Calculated properties

At the r2SCAN level, the (11-20) surface plane of Hf3IrPtCuInSnSb (space group P3m1) shows a surface formation energy of 1.89 J m-2.
At the HSE06 level, NdZnAsO (space group P4/nmm) (remark: 4f moments left out) shows a net magnetization of 0.00 μ_B/atom.
At the r2SCAN level, Mg3Zr4N7 (space group C2/m) shows a ρ of 5.54 g/cm^3, an energy above the lowest-energy combination of other phases of 11 meV per atom, a cohesive energy of 6.04 eV/atom and a density of states at the Fermi level of 0.15 per eV per atom.
According to r2SCAN, the (101) surface plane of LaNiSn (space group Pnma) (remark: on (101), with the saddle 0.27 eV below the gas) has an energy barrier for dissociating gaseous NH3 on the surface (r²SCAN) of 0.00 eV.
According to r²SCAN+rVV10, Ba3GeO (space group R-3c) has a ρ of 5.47 g/cm^3, an energy above the lowest-energy combination of other phases of -30 meV per atom and a cohesive energy of 4.28 eV/atom.
At the r2SCAN level, TiAu (space group Cmcm) shows a maximum local magnetic moment of 0.91 μB, a net magnetization of 0.00 T, an absolute DOS spin polarization at E_F of 0.00 % and an energetic preference for ferromagnetism over the lowest-lying alternative ordering of -9 meV per magnetic atom. In the lab, TiAu (Pmma) shows an ordered moment of 0.15 μB (for Ti, at 2 K, by neutron diffraction, on a polycrystal).
At the r²SCAN+U level, HgMoO4 (space group I41/a) shows a K_0 of 100 GPa.
According to DD-RSH-CAM, Dy2ScAlO6 (space group P21/c) (remark: 4f levels left out) has a calculated E_g^dir − E_g (DD-RSH-CAM) of 0.14 eV.
According to r2SCAN, the (101) surface plane of FeCo4Al (space group C2/m) has a work function of 4.79 eV.
At the r2SCAN level, the (010) surface plane of In2GaN3 (space group Cmc21) shows a surface formation energy of 1.54 J m-2.
According to r²SCAN+rVV10, Sr3AgAsTe2 (space group P63/mmc) has a ρ of 5.31 g/cm^3, an energy above the lowest-energy combination of other phases of 10 meV per atom and a cohesive energy of 3.99 eV/atom.
According to r2SCAN, Ti4N5 (space group Fmmm) has an E_f of -1.72 eV/atom.
According to r2SCAN, WSi2P4 (space group P63/mmc) has a ρ of 4.51 g/cm^3, an energy above the lowest-energy combination of other phases of -20 meV per atom and a cohesive energy of 4.72 eV/atom.
At the r²SCAN+rVV10 level, CaYGaGeO6 (space group P21) shows a K_0 of 201 GPa.
At the r²SCAN+U level, the (210) surface plane of BaCrO4 (space group Pnma) (non-spin-polarized) shows a valence band maximum below the vacuum level of 7.42 eV.
According to r²SCAN+rVV10, LiTlAgInS4 (space group I-4) has a volume of 23.8 Å³ per atom.
According to r2SCAN, AgAu3Sc4O8 (space group R-3m) has an E_f of -2.46 eV/atom.
At the r2SCAN level, La2Sc2SnSiO (space group C2/m) shows an E_f of -1.57 eV/atom.
According to HSE06, SrLaAlGeO6 (space group F-43m) has a calculated energy band gap of 5.22 eV.
According to HSE06, In8Ga6MoSiF32 (space group C2/m) has a calculated energy band gap of 2.12 eV.
At the r2SCAN level, Sr3In4Ga2As6 (space group C2/m) shows an E_f of -0.78 eV/atom.
According to r2SCAN, In15IrV15AsO64 (space group P1) has a ρ of 5.92 g/cm^3.
According to r2SCAN, the (111) surface plane of antiperovskite Co3ZnN has a work function of 5.24 eV.
According to r2SCAN, Hf7AgB12Bi (space group P3m1) has a net magnetization of 0.00 μ_B/atom.